Calculated properties

compound, symmetry, system, experiment, functional, band gap by PBEsol+U+V [eV]
BaFe2O4, Ama2, element: Fe, -, PBEsol+U+V (U and V by linear response), 3.47
Li3Co2Fe2O8, "C2/m, no. 12", element: Fe, -, PBEsol+U+V (U and V by linear response), 1.65
Fe9O10, "P-1, no. 2", element: Fe, -, PBEsol+U+V (U and V by linear response), 2.35
NaFe(TeO3)2, "P21/c, no. 14", element: Fe, -, PBEsol+U+V (U and V by linear response), 2.57
MgMn2Cl6, "C2/m, no. 12", element: Mn, -, PBEsol+U+V (U and V by linear response), 4.60
CoAs2O6, P-31m, -, -, PBEsol+U+V (U and V by linear response), 2.93
KMnCl3, "Pnma, no. 62", element: Mn, -, PBEsol+U+V (U and V by linear response), 4.33
NiCr2O4, "I41md, no. 109", element: Ni, "NiCr2O4 (spinel, Fd-3m): optical gap = 1.8 eV (ceramic, 298 K, UV-Vis absorption)", PBEsol+U+V (U and V by linear response), 3.46
tetragonal FeCr2O4, -, element: Fe, "FeCr2O4 (Fddd): band gap = 2.5 eV (single crystal, 10 K, optical conductivity onset from reflectivity)", PBEsol+U+V (U and V by linear response), 3.52
BaMnFe4O8, "P-31m, no. 162", element: Fe, -, PBEsol+U+V (U and V by linear response), 3.33
FeS2O7, "C2, no. 5", -, -, PBEsol+U+V (U and V by linear response), 5.29
CuFeO(AsO4), "C2/c, no. 15", element: Fe, -, PBEsol+U+V (U and V by linear response), 2.68
Mn3Sb2S6, C2, element: Mn, -, PBEsol+U+V (U and V by linear response), 1.07
KCuMn2O6, "C2/m, no. 12", element: Cu, -, PBEsol+U+V (U and V by linear response), 1.95
rutile CoF2, -, element: Co, -, PBEsol+U+V (U and V by linear response), 4.72
VTcI6, "P42/m, no. 84", element: V, -, PBEsol+U+V (U and V by linear response), 1.08
YCoO3, "Pnma, no. 62", element: Co, -, PBEsol+U+V (U and V by linear response), 2.56
VO, "Pmmn, no. 59", element: V, -, PBEsol+U+V (U and V by linear response), 3.30
CsFeO2, "Fd-3m, no. 227", element: Fe, -, PBEsol+U+V (U and V by linear response), 3.59
MnSO4, "Pmn21, no. 31", -, -, PBEsol+U+V (U and V by linear response), 4.95